* MnCo3 [Fm-3m]: DFT-r2SCAN mass density 8.36 g/cm^3, decomposition energy (negative if stable) 18 meV/atom, E_coh 4.45 eV atom⁻¹, electronic density of states at the Fermi level N(EF) 0.65 per eV per atom
* Tl2Ti4O9 (thallium titanium oxide) [No. 2]: DFT-HSE06 calculated band gap 3.7 eV
* Ti2Ag2Al intermetallic [No. 139]: DFT-r2SCAN E_form -0.2 eV atom⁻¹
* BaLa3W8Si8C4 [No. 123]: DFT-r2SCAN cell volume per atom 17 Å³/atom
* ordered PtGe0.5Si0.5 [No. 26]: DFT-r2SCAN E_form -0.6 eV atom⁻¹
* Ba3Zr2S7 (barium zirconium sulfide) [No. 62]: r²SCAN+rVV10 surface energy weighted by Wulff facet area fractions 0.62 J/m2, area fraction of the dominant facet family in the Wulff shape 23 %, degree of flatness of the equilibrium particle shape 1.03, equilibrium crystal shape (ECS) elongation 1.6, sphericity of the Wulff shape 0.92, formation energy of a 5 nm nanoparticle -2.073 eV atom⁻¹
* YRu2B2 (yttrium ruthenium boride) [No. 70]: DFT-r2SCAN E_form -0.6 eV atom⁻¹
* MgWO4 (magnesium tungsten oxide) [No. 60]: DFT-r2SCAN cell volume per atom 11 Å³/atom [observed: MgWO4 (P2/c): volume = 10.98 Å³/atom (diffraction)]
* NaCa6MnW8O32 [P1]: r²SCAN+U+rVV10 modulus of elasticity in shear 33 GPa, E 86 GPa
* ZnAl2SnAs4 (zinc aluminum tin arsenide) [No. 121], (102) face: r²SCAN+rVV10 surface energy 0.9 J/m2
* Mg16Hf15TiN32 (magnesium hafnium titanium nitride) [No. 115], (112) face: DFT-r2SCAN surface energy 2.3 J/m2
* cubic AlN (110) [No. 216]: DFT-r2SCAN ionisation energy 5.8 eV [observed: AlN (P63mc): ionisation energy = 9.5 eV (air-exposed epitaxial film, unchanged after sputter and anneal, synchrotron ARUPS)]
* GeAs2O7 (110) [No. 34]: band alignment in G0W0 (on r²SCAN's bands) IP (G0W0) 11.96 eV, depth of the G0W0 conduction band minimum below the vacuum level at the most stable surface 6.18 eV
* Ca8Pd7ThF48 [R-3]: DFT-HSE06 calculated band gap 4.2 eV
* PtSc6Cl10 (platinum scandium chloride) [No. 2]: HSEsol calculated direct gap Eg^dir 1.42 eV, calculated energy gap including spin-orbit interaction 1.22 eV, mass density 3.39 g/cm^3, decomposition energy (negative if stable) 18 meV/atom
* ZnGeN2 [I-42d]: DFT-r2SCAN cell volume per atom 11 Å³/atom [observed: ZnGeN2 (Pna21): volume = 11.40 Å³/atom (diffraction)]